DFT results

SbInSe2Te, 2D slab
functional: DFT (PBEsol)
remark: doubtful
VBM depth below vacuum: 5.06 eV

MnMoGe2 [P21], +1% isotropic strain within the (001) plane
functional: DFT (PBE)
a-axis length: 4.983 Å
cell parameter along the b axis: 4.931 Å
c lattice constant: 4.913 Å
ρ: 8.148 g cm⁻³
average nearest-neighbor distance: 2.505 Å
minimum first-shell distance around Ge: 2.497 Å

Ni6MoSi6 [P6/mmm], -1.2% isotropic strain within the (0001) plane
functional: DFT (PBE)
out-of-plane strain normal to (0001): 0.645 %

In3Al2GaSe4Te2, sheet, +1.5% uniaxial strain along a shortest lattice vector
functional: PBE+D4
VBM depth below vacuum: 5.71 eV

CuAu-I AlInAs2, +1.6% [110] uniaxial strain
functional: HSE06 hybrid DFT
computed bandgap: 1.32 eV

Sr2ZrTiO6 [Pmm2]
functional: DFT (PBE)
a-axis length: 4.060 Å
cell parameter along the b axis: 8.034 Å
c lattice constant: 4.179 Å
ρ: 4.999 g cm⁻³
average nearest-neighbor distance: 2.094 Å

Cs2CuF6 [Fm-3m], -3% isotropic strain within the (001) plane
functional: PW91
net magnetic moment μ: 0.11 Bohr magnetons per atom

Ga2AlAs2Sb [P3m1], +0.5% [11-20] uniaxial strain
functional: DFT-LDA
total energy per atom referenced to zero strain: 0.160 meV per atom
uniaxial stress (tension positive): 0.455 GPa

Cd2HfTiO6 [R3], -1% biaxial strain in the (0001) plane
functional: DFT (PBEsol)
total energy per atom referenced to zero strain: 2.665 meV per atom
avg. in-plane stress (+ = tension): -3.452 GPa

K5CsS6 [Amm2]
functional: DFT (PBE)
remark: without LO-TO splitting
maximum zone-center phonon frequency (no LO-TO splitting): 456 cm-1

CdPbSeTe [P3m1]
functional: RPBE
reciprocal of the direction-averaged inverse hole effective mass: 0.576 m0

HInO2 [Pmn21], uniaxial [001] strain of +3%, laterally clamped
functional: DFT (PBEsol)
remark: doubtful
reciprocal of the direction-averaged inverse hole effective mass: 1.728 m0

IrPt [R-3m], +3% biaxial strain in the (10-10) plane
functional: r2SCAN meta-GGA
DOS near E_F (about ±0.2 eV): 1.365 states/eV per atom
Fermi velocity averaged over the Fermi surface: 4.644 10⁵ m/s
total energy per atom referenced to zero strain: 38.31 meV per atom
avg. in-plane stress (+ = tension): 13.08 GPa

Sr2RuNbO6 [I4/m], -1.5% isotropic strain within the (001) plane
functional: HSE06 hybrid DFT
maximum local spin moment: 0.607 Bohr magnetons

In2GaS3 [Immm], +0.75% isotropic strain within the (001) plane
functional: DFT (PBE)
mean atomic volume: 22.1 Å^3/atom

Ni3Co3Al2 [P-6m2]
functional: DFT (PBEsol)
net magnetic moment μ: 0.57 Bohr magnetons per atom

βII-Li3VO4
functional: DFT-LDA
mean atomic volume: 10.1 Å^3/atom
observed: volume = 10.65 Å³/atom (diffraction)

CdZnGeO4 [Imma], +1% isotropic strain within the (010) plane
functional: r2SCAN0
computed minimum direct band gap: 3.776 eV

Sr2Mn2ZnBi3 [I4mm]
functional: SevenNet-0 (machine-learned potential)
bulk modulus B_0: 34 GPa

Ba4BiSb [I4mm]
functional: PET-MAD-S 1.6 (machine-learned potential)
mean atomic volume: 43.7 Å^3/atom

rutile TiO2, +2.4% isotropic strain within the (100) plane
functional: r2SCAN0
computed bandgap: 4.36 eV
observed: unstrained TiO2 (rutile, P42/mnm): band gap = 3.0 eV (bulk)

BaSrTi2O6 [Fm-3m], +0.75% uniaxial strain along [111]
functional: rigid-ion Morse (force field)
total energy per atom referenced to zero strain: 0.662 meV per atom
uniaxial stress (tension positive): 2.267 GPa

Fe2Co3Pt3 [P-4m2], -1.6% biaxial strain in the (001) plane
functional: DFT (PBE)
net magnetic moment μ: 1.53 Bohr magnetons per atom

Mn2SSe [P-6m2], at 10 GPa
functional: DFT (PBE)
remark: doubtful
DOS near E_F (about ±0.2 eV): 0.325 states/eV per atom

YPdSn [F-43m]
functional: r2SCAN meta-GGA
lowest zone-center optical phonon frequency (negative if imaginary): 121.0 cm-1

PtNi3Si4 [Cmmm], lattice parameters set to PtNi3Al4 values
functional: LAK
DOS near E_F (about ±0.2 eV): 0.311 states/eV per atom

Sn2BiNbO6 [Amm2]
functional: r2SCAN meta-GGA
ρ: 6.363 g cm⁻³
average nearest-neighbor distance: 2.028 Å
a-axis length: 7.948 Å
cell parameter along the b axis: 6.628 Å
c lattice constant: 6.294 Å
avg. NN distance at the Sn site (5 neighbors): 2.518 Å

InAlN2 [P3m1], -1.5% biaxial strain in the (0001) plane
functional: DFT-LDA
mean atomic volume: 12.4 Å^3/atom

Ti3Mn3InP [Amm2], lattice parameters set to Ti3Mn3InAs values
functional: DFT-LDA
remark: doubtful
DOS near E_F (about ±0.2 eV): 0.907 states/eV per atom
spin polarization P close to the Fermi level: -17.37 %
maximum local spin moment: 2.219 Bohr magnetons

MoCu [P4/nmm], lattice parameters set to TiCu values
functional: LDA (VWN)
DOS near E_F (about ±0.2 eV): 0.684 states/eV per atom
Fermi velocity averaged over the Fermi surface: 3.803 10⁵ m/s

In3GaP4 [Cm]
functional: HSEsol
computed bandgap: 1.17 eV
observed: In0.75Ga0.25P (P63mc): band gap = 1.6 eV (nanostructure, 10 K, photoluminescence assigned to band-to-band emission)

hcp Ru [P63/mmc]
functional: DFT (PBE)
lowest zone-center optical phonon frequency (negative if imaginary): 191.4 cm-1